C9H6CoN6O2 (C2/m): theory against experiment

Volume: calculated: r2SCAN+rVV10 10.43 Å³/atom | expt.: 10.87 Å³/atom (200 K, diffraction)